## Ba1 S2 Sn1 (0 1 0) in P2₁/c, 18.1 Å film
DFT (PBEsol) results
VBM depth below vacuum: 3.73 eV

## copper (0 0 1) in Fm3̄m, 10.7 Å film
DFT (PBEsol) results
workfunction: 4.68 eV
lab value: work function = 4.6 eV (single crystal, (001) face)

## Bi2Se3, sheet, under +1% of biaxial strain in its plane
SCAN results
electron affinity χ: 5.30 eV

## HfAlN in Pmn21, C substituting for N, 25% C
DFT-LDA results
density of states within about 0.4 eV of the Fermi energy: 0.182 states/eV per atom

## iron orthotantalate (0 0 1) in P2₁/c, 10.2 Å film
DFT (PBEsol) results
remark: not the ground state
density of states within about 0.2 eV of the Fermi energy: 0.405 states/eV per atom
spin polarization near the Fermi level: -56.24 %
maximum spin magnetic moment on a single atom: 3.932 μB

## bcc indium metal
LDA (VWN) results
density of states within about 0.4 eV of the Fermi energy: 0.498 states/eV per atom

## ordered SrHf₀.₂₅Ti₀.₂₅Zr₀.₅O₃ in P4/m
DFT (PBEsol) results
mean atomic volume: 13.2 Å³ per atom

## Cu1 Ga1 S1 Se1 (0 1 0) in Cc, 11.7 Å film
DFT (PBE) results
γ_surf: 0.34 J/m^2

## ordered Mg₀.₅Zn₀.₅O in P3m1
HSE06@PBE results
calculated smallest valence-to-conduction band gap at the same k-point: 3.474 eV
lab value: Mg0.5Zn0.5O (alloy, P63mc): band gap = 4.5 eV (film)

## ordered Sn₀.₅Ge₀.₅O₂ (0 1 0) in P2₁/c, 7.5 Å film
DFT (PBE) results
γ_surf: 1.22 J/m^2

## Al1 Ga4 N3 P2 (112̄0) in R3m, 3.4 Å film
DFT (PBEsol) results
average nearest-neighbor distance: 1.958 Å
vertical distance between the film's topmost and bottommost nuclei: 2.879 Å
minimum atomic pair distance r_min: 1.781 Å

## Hf3S4Se2 in C2/m, sheet, 2 layers
DFT-LDA results
VBM depth below vacuum: 6.00 eV

## Al4Se3S in P3m1, Ge substituting for Al (site 3 of 4), 1 in 16
optB88-vdW results
remark: doubtful
total spin moment ms of the cell: 0.002 μB
maximum spin magnetic moment on a single atom: 0.000 μB

## Au2SO4 in Fddd, sheet, 4 layers
r2SCAN+D3(BJ) results
calculated E_gap: 1.46 eV

## MnCo6Pt in P4/mmm
PET-OMat-S (machine-learned potential) results
G_Hill: 87.46 GPa
aggregate Young's modulus Y (VRH): 190.8 GPa
C11: 153.7 GPa
C12: 59.14 GPa
C13: 37.11 GPa
C33: 131.5 GPa

## Al2 C2 Nb1 Ti3 (112̄0) in P3m1, 4.6 Å film
DFT (PBE) results
average nearest-neighbor distance: 2.223 Å
vertical distance between the film's topmost and bottommost nuclei: 3.006 Å
minimum atomic pair distance r_min: 2.013 Å

## Al5 Cu2 Ni2 Pt1 in P3m1
SevenNet-l3i5 (machine-learned potential) results
remark: without LO-TO splitting
top zone-centre optical mode: 380 cm^-1

## Pd1 Se1 Te1 in P3m1, S incorporated on the Se sublattice (site 1 of 3), 1 in 12
PBE+D3(BJ) results
a-axis length: 3.906 Å
unit-cell edge length c: 14.59 Å
average of the 3 shortest interatomic distances from the doping site: 2.497 Å
change in cell volume per atom: -0.588 %

## BiSbTe3 in C2/m, sheet, 2 layers
PBE+D3(BJ) results
calculated smallest valence-to-conduction band gap at the same k-point: 0.495 eV

## Co1 Fe2 Ni1 (1 1 0) in P4/mmm, 6.2 Å film
DFT (PBE) results
average nearest-neighbor distance: 2.419 Å
vertical distance between the film's topmost and bottommost nuclei: 4.205 Å
minimum atomic pair distance r_min: 2.363 Å

## Mg1 Ni1 O2 (112̄0) in R3̄m, 7.5 Å film
DFT (PBE) results
workfunction: 3.97 eV

## Cl2 I1 Tl3 in P6̄m2
DFT (PBEsol) results
remark: doubtful: it includes the strain energy of another functional's geometry
E_form: -0.85 eV/atom

## Co1 Pt1 Si2 (0 1 0) in Pmc2₁, 5.9 Å film
r2SCAN meta-GGA results
workfunction: 4.71 eV

## La1 O1 S1 (1 1 0) in Cmce, 5.4 Å film
revTPSS results
electron affinity χ: 1.62 eV